Zn2InGaO5 (P63/mmc): calculated and measured properties

Lattice constant c: experiment: 22.485 Å (single crystal, single-crystal XRD); 22.52 Å ((1,2)-type) | calculated: DFT-PBE 22.71 Å; DFT-PBEsol 22.41 Å